Simulation summary

DFT (r2SCAN) gives B1 holmium nitride (remark: 4f levels left out) a calculated energy band gap of 0.45 eV. Experimentally, HoN (Fm-3m) has a smallest direct gap of 1.48 eV (film, optical spectroscopy).